Benchmark for DyCuOSe (P4/nmm)

Lattice constant a
- calculated, PBEsol: 3.857 Å
- experiment: 3.885 Å (powder X-ray diffraction)
- experiment: 3.886 Å
- experiment: 3.896 Å

Lattice constant c
- calculated, PBEsol: 8.574 Å
- experiment: 8.709 Å
- experiment: 8.753 Å
- experiment: 8.701 Å (powder X-ray diffraction)